* MoO3 (P-62m): r²SCAN+U mean atomic volume 44.9 Å^3/atom; vs observed: MoO3 (Pnma): volume = 12.68 Å³/atom (293 K, diffraction)
* LaVO4 (I41/a): hybrid DFT (HSE06) mean atomic volume 13.4 Å^3/atom; vs observed: LaVO4 (P21/c): volume = 13.90 Å³/atom (293 K, diffraction)
* SrHf(BO₃)₂ (R3̄, #148): DD-RSH-CAM with spin-orbit coupling computed band gap 9.12 eV
* CaAl₂O₄ (P2₁, #4): DFT (r2SCAN) ΔHf -3.33 eV/atom; vs observed: CaAl2O4 (monoclinic, P21/c): formation enthalpy = -2323 kJ/mol
* LuCuO₂(011̄2) (R3̄m, #166): DFT (r2SCAN) (remark: on (01−12), next to Cu, Lu and O) final-state energy for H₂ dissociation onto adjacent sites (r2SCAN) 0.52 eV
* Y2MnFeO6 (P21/c): hybrid DFT (HSE06) computed Eg^dir 2.25 eV
* Cs2YbCl4 (I4/mmm): r²SCAN+rVV10 ΔHf -2.53 eV/atom
* Hg₅Br₂ (C2/m, #12): r²SCAN+rVV10 magnetic moment per atom 0.00 μB per atom
* ordered In₁.₅Ga₀.₅O₃ (Ia3̄, #206), Liᵢ: a hydrogen-like model (on r²SCAN's band mass) (remark: a hydrogen-like estimate) donor level below the CBM 0.02 eV, depth of the deepest CTL from the closest band edge 0.02 eV
* BiRhTe (P213): r²SCAN+rVV10 magnetic moment per atom 0.00 μB per atom
* Ga₂SiS (I4̄2d, #122): r²SCAN+rVV10 mean atomic volume 21.3 Å^3/atom
* zinc-blende GaBi: RPA on RPBE's orbitals, for r²SCAN+rVV10's lowest face E_surf (RPA) 0.53 J/m²
* Sr3Au4Ge4 (Immm): linear response in r²SCAN electron-phonon coupling constant λ (r2SCAN) 0.66
* PbFCl-type SrClF: hybrid DFT (HSE06) computed Eg^dir 7.34 eV
* AgZn₂AlS₄ (I4̄2m, #121): DFT (r2SCAN) mass density 4.01 g/cm³, E_hull (compound itself excluded from the hull) 13 meV atom⁻¹, energy of cohesion 3.59 eV/atom
* KCu₄S₄ (P3̄m1, #164): DFT (r2SCAN) mass density 4.33 g/cm³, E_hull (compound itself excluded from the hull) 29 meV atom⁻¹, energy of cohesion 3.63 eV/atom, N(EF) 0.25 per eV per atom
* YF₂ (I4/mmm, #139): DFT (r2SCAN) (remark: the magnetic order is undecided) largest atomic magnetic moment 0.20 μB, Js 0.22 T, magnitude of the spin polarisation of the Fermi-level density of states 31 %
* Li₂FeI₄ (P4̄2m, #111): hybrid DFT (HSE06) computed Eg^dir 3.38 eV
* Cu3POSe3 (Cm): hybrid DFT (HSE06) magnetic moment per atom 0.00 μB per atom
* BiSc₁₅Mo₈O₄₈ (Fmm2, #42): HSEsol ΔHf -2.88 eV/atom
* BiCuW₂O₈(0 1 0) (P1̄, #2): DFT (r2SCAN) γ_surf 0.52 J/m²
* Y₃Ni₃Cu(0 2 1) (Cmcm, #63): the study of adsorption in HSE06 (starting from r²SCAN's structures) HSE06 adsorption energy of O -2.40 eV, HSE06 adsorption energy of N -1.91 eV, E_ads(N) − E_ads(O) (HSE06) 0.493 eV
* AgC₆F₅ (P1̄, #2), B_C: r²SCAN+rVV10, against HSE06's band edges donor level below the CBM 3.91 eV, EA − EV of the dopant 2.24 eV, depth of the deepest CTL from the closest band edge 1.85 eV
* Pd₆CuSn₂ (C2/m, #12): DFT (r2SCAN) shear modulus of elasticity 41 GPa, Young's modulus 113 GPa
* Pd₅Ga₂Si (Pbam, #55): DFT (r2SCAN) B0 154 GPa
* LaCu₃ (Pnma, #62): r²SCAN, for its lowest face surface energy 1.05 J/m², work function 2.35 eV
* Y₂(CN₂)₃ (C2/m, #12), Liᵢ: DFT (r2SCAN) (remark: may include the filling of a band) binding energy for single-Li insertion -0.01 eV, voltage for inserting one lithium atom -0.01 V
* Zr₂BeAs (P2₁/m, #11): DFT (r2SCAN) B0 139 GPa
* MgCoNi (Amm2, #38): DFT (r2SCAN) ΔHf -0.07 eV/atom
* Ba₇MgGa₃₂O₅₆ (C2, #5): DFT (r2SCAN) ΔHf -2.26 eV/atom
* Zr4CN3 (R-3m): DFT-PBEsol B0 260 GPa
* Hf5Te (C2/m), (001) surface: DFT (r2SCAN) vacuum work function 3.61 eV